HSE06 run on BeMgGe₂N₄ (space group Ama2) (remark: doubtful: two programs disagree under PBEsol) finished: formation energy per atom = -0.6 eV per atom
PET-OMAD-S (machine-learned potential) run on MgHfAs2 (space group R3m), (11-20) surface, 9.5 Å film finished: surface energy σ = 1.1 J/m^2
PET-OMat-S (machine-learned potential) run on AgCdGaSe₃ (space group Cc) finished: ΘD (elastic) = 190.5 K
SOGGA run on V₂RhC(112̄0) (space group P6₃/mmc), slab thickness = 7.1 Å finished: electron work function = 4.0 eV
MACE-MPA-0 (machine-learned potential) run on SrCa₅HfO₈ (space group Immm) finished: atomic volume = 15 A^3/atom
r2SCAN run on epsilon-iron monosilicide (space group P2₁3), rhodium-on-iron substitution (Rh(Fe)), substitution level 1/32 (remark: doubtful: the cells may be in different spin or electronic states, so their differences needn't come from the stated change) finished: length of lattice vector a = 4.453 angstrom, average distance from the dopant site to its 13 nearest neighbors = 2.608 angstrom, lattice volume change on a per-atom basis = 3.441 %
HSE06 run on SnGe₅(1 1 0) (space group Cmc2₁), H-capped slab of thickness 12.3 Å finished: valence band maximum below the vacuum level = 4.7 eV
HSE06 run on Lu₂ZrO₅, film with its surfaces parallel to the (001) planes, film thickness ~11 Å, plane indexed on the ordered lattice finished: theoretical Eg^dir = 4.620 eV
r2SCAN run on fcc lanthanum finished: VRH Poisson's ratio = 0.282, longitudinal sound velocity vl (polycrystalline) = 2.488 km/s, polycrystalline transverse sound velocity = 1.371 km/s, ΘD (elastic) = 136.9 K; vs experimental value: Poisson's ratio = 0.28 (fcc, polycrystal, derived from measured elastic moduli), Debye temperature = 140 K (compiled low-temperature limit); La (P63/mmc): longitudinal speed of sound = 2.8 km/s, transverse speed of sound = 1.486 km/s (293 K)
SCAN+rVV10 run on Hf₂VC₃(0 0 1) (space group I4/mmm), slab thickness = 13.3 Å finished: electron work function = 3.7 eV
HSE06 run on PdAg₄Sn, film with its surfaces parallel to the (100) planes, film thickness ~9 Å, plane indexed on the ordered lattice finished: theoretical electronic band gap = 0.0 eV
mTASK run on BaPdCuSi (space group R3m), silver-on-copper substitution (Ag(Cu)), Ag doping level: 25% finished: DOS near EF (about ±0.4 eV) = 0.339 states/eV per atom
HSE06 run on In7GaGeP7 (space group P1), close pair finished: theoretical largest gap near EF = 0.234 eV, theoretical energy separation between the highest filled and lowest empty states = 0.000 eV
r2SCAN run on Bi3Te2Se2 (space group C2/m), (110) surface, 8.3 Å film finished: EA = 4.2 eV
r2SCAN+rVV10 run on half-Heusler LiAlSi, neutral antisite silicon on the aluminum sublattice (Si(Al)), 48-atom cell, chemical potentials of the pure elements finished: ΔEf = 1.3 eV
r2SCAN+D3(BJ)-ATM run on Hf₄CN₃ (space group P3̄m1) finished: atomic volume = 12 A^3/atom
r2SCAN+SOC run on WC-type tantalum nitride, molybdenum-on-tantalum substitution (Mo(Ta)), substitution level 1/18 finished: DOS near EF (about ±0.4 eV) = 0.085 states/eV per atom
PBEsol run on Ti₃Ni₄ (space group R3̄), rhodium-on-nickel substitution (Rh(Ni)) (14-fold site), substitution level 1/16 finished: DOS near EF (about ±0.4 eV) = 0.849 states/eV per atom
HSE06 run on Ti₂Rh₆B(1 1 1) (space group Fm3̄m), slab thickness = 9.0 Å finished: electron work function = 5.2 eV
PBEsol run on Sr2CaBN3 (space group P4/mmm), (110) surface, 10.4 Å film finished: surface energy σ = 0.5 J/m^2
rev-vdW-DF2 run on ordered TaSe₁.₅Te₀.₅ (space group P6̄m2), neutral oxygen interstitial (Oᵢ), 36-atom cell, chemical potentials of the pure elements (remark: doubtful: the cells may differ in a second way, such as a distortion that only some of them made, so their differences needn't come from the stated change) finished: ΔEf = -2.6 eV
PBEsol run on Ru₂Ni₃Cu₂ (space group R3m) (remark: without LO-TO splitting) finished: ω_max(Γ) = 291 cm⁻¹
LDA run on Ga₃Al₂PAs₄ (space group P1), germanium-on-arsenic substitution (Ge(As)) (site 4 of 4), substitution level 1/12 (remark: doubtful: it includes the strain energy of another functional's geometry) finished: energy of substitution = 1.3 eV
PBEsol run on BaZrAs₂O₈ (space group P3̄), tin-on-arsenic substitution (Sn(As)), substitution level 1/6 finished: total magnetic moment per cell = 1 μ_B, largest on-site spin moment = 0.582 μ_B
r2SCANh+SOC run on Ga₄Al₂P₃Sb₃ (space group Pm), boron-on-gallium substitution (B(Ga)) (next to 1 P and 3 Sb), substitution level 1/8 finished: theoretical largest gap near EF = 0.622 eV, theoretical energy separation between the highest filled and lowest empty states = 0.622 eV
LDA run on LaNi₄Si₂(1 0 1) (space group I4/mcm), slab thickness = 10.3 Å finished: DOS near EF (about ±0.2 eV) = 0.710 states/eV per atom
PBEsol run on La₃Pt₄Ge₂(0 1 0) (space group C2/m), slab thickness = 4.3 Å finished: theoretical electronic band gap = 0.0 eV
DD-PBE0 run on GaAlBN₃ (space group Cc) finished: theoretical largest gap near EF = 5.693 eV, theoretical energy separation between the highest filled and lowest empty states = 5.693 eV
mBEEF run on Au₃In (space group Pmmn) finished: atomic volume = 18 A^3/atom; vs experimental value: volume = 17.98 Å³/atom (diffraction)
PBEsol run on SrZnSn₂ (space group P2₁/m) finished: ΘD (elastic) = 221.2 K
vdW-DF run on K2Li3Br5 (space group C2/m), neutral F interstitial, 30-atom cell, from the pure elements (remark: doubtful: it includes the strain energy of another functional's geometry) finished: ΔEf = -1.7 eV
LDA run on Na₃Sr₂CaSb₂Bi (space group Amm2), neutral bismuth vacancy (V(Bi)), periodic cell with 36 atoms finished: theoretical largest gap near EF = 0.357 eV, theoretical energy separation between the highest filled and lowest empty states = 0.000 eV